DFT results

compound  space group  case  functional  remark  result  lab value
orthorhombic HgO  -  -  MACE-MPA-0+D3(BJ) (machine-learned potential)  -  average volume per atom 16.9 Å³ per atom  volume = 16.07 Å³/atom (diffraction)
ClHg  Fm-3m, no. 225  -  rev-vdW-DF2  -  calculated energy band gap 0.00 eV  ClHg (I4/mmm): band gap = 3.5 eV
W  Im-3m  -  optB86b-vdW  -  average volume per atom 15.8 Å³ per atom  volume = 15.85 Å³/atom (298 K, diffraction)
B5Mn3Pt9  Amm2, no. 38  -  DFT-PBE  -  magnetic moment 0.25 Bohr magnetons per atom  -
PtNiGeSi  Pmn21  +1.5% shear strain between [100] and [010]  DFT (LDA)  doubtful: it includes the strain energy of another functional's geometry  strain energy per atom 0.746 meV/atom  -
TiNbO4  Cmmm  -2% biaxial strain in the (100) plane  DFT-PBEsol  -  unit cell dimension a 6.671 Å; lattice parameter b 6.625 Å; length of lattice vector c 2.895 Å; density 5.315 g cm⁻³; ⟨dNN⟩ 1.952 Å; d_min(Ti–first shell) 1.927 Å  -
ordered W0.875Mo0.125  C2/m, no. 12  +0.5% biaxial strain in the (001) plane  DFT-PBE  -  electronic DOS in a window of about ±0.2 eV centered on the Fermi energy 0.494 states/eV per atom; strain energy per atom 1.175 meV/atom; mean in-plane stress (negative in compression) 2.545 GPa  -
Hf2CN  Cm  -  DFT (LDA)  -  electronic DOS in a window of about ±0.4 eV centered on the Fermi energy 0.224 states/eV per atom  -
rhombohedral Bi  R-3m  -  DFT-r2SCAN  -  average volume per atom 36.6 Å³ per atom  volume = 35.07 Å³/atom (78 K, diffraction)
γ-CuTi  P4/nmm, no. 129  -0.8% uniaxial strain along [100]  EAM (force field)  -  average volume per atom 14.8 Å³ per atom  unstrained CuTi (P4/nmm): volume = 14.22 Å³/atom (diffraction)
Mg2SbBr  R3m  -  PBE+D3(BJ)  -  compression modulus 24 GPa  -
In2GaAs2Sb  Imm2  -0.75% biaxial strain in the (001) plane  DFT-PBE  -  unit cell dimension a 4.338 Å; lattice parameter b 4.361 Å; length of lattice vector c 18.75 Å; density 5.347 g cm⁻³; ⟨dNN⟩ 2.636 Å; d_min(As–first shell) 2.561 Å  -
ordered YIn0.5Ga0.5S3  P-6m2, no. 187  -  DFT-PBEsol  -  average electron effective mass 0.17 m_e  -
KN2O8Sb  R-3, no. 148  -  DFT-PBE  -  calculated energy band gap 2.31 eV  -
CeCu2Ge2  I4/mmm, no. 139  -  DFT-PBE  -  unit cell dimension a 4.164 Å; length of lattice vector c 10.21 Å; density 7.734 g cm⁻³; ⟨dNN⟩ 2.604 Å; d_min(Ce–first shell) 3.200 Å; distance from cerium to the furthest atom in its first coordination sphere 3.295 Å  a = 4.143, c = 10.156 Å (1.5 K, neutron powder diffraction)
C5Nb2Si3  R3m, no. 160  -  SCAN  -  electronic DOS in a window of about ±0.2 eV centered on the Fermi energy 0.187 states/eV per atom  -
HfN3P  Amm2, no. 38  -  GW (G0W0 from PBEsol)  -  calculated energy band gap 2.02 eV  -
Ru2TaTi  P4/mmm, no. 123  -0.5% biaxial strain in the (001) plane  DFT-r2SCAN  doubtful: the average over energy may be far from the value at the Fermi level itself, and can even change the other way  electronic DOS in a window of about ±0.2 eV centered on the Fermi energy 0.726 states/eV per atom  -
MoReS2Te2  P3m1, no. 156  +0.8% uniaxial strain along [0001]  PBE+D3(BJ)  -  electronic DOS in a window of about ±0.2 eV centered on the Fermi energy 0.429 states/eV per atom; strain energy per atom 0.247 meV/atom; uniaxial normal stress (compression negative) 0.522 GPa  -
Ga3O7P  R3m, no. 160  -  GFN1-xTB (tight binding)  -  average volume per atom 11.8 Å³ per atom  volume = 10.98 Å³/atom (293 K, diffraction)
rhombohedral AlLaO3  -  +1.5% uniaxial strain along [11-20]  PBE0  -  calculated energy band gap 5.97 eV  unstrained AlLaO3 (perovskite, R-3c): band gap = 5.6 eV
CGa4  R-3m, no. 166  -  DFT-PBE  -  electronic DOS in a window of about ±0.4 eV centered on the Fermi energy 0.296 states/eV per atom  -
Ba2O6RuZr  P4/mmm, no. 123  on the lattice of Sr2ZrRuO6  DFT-r2SCAN  -  magnetic moment 0.21 Bohr magnetons per atom  -
AlSb  F-43m, no. 216  -  PET-MAD-S 1.6 (machine-learned potential)  -  average volume per atom 29.6 Å³ per atom  volume = 28.86 Å³/atom (diffraction)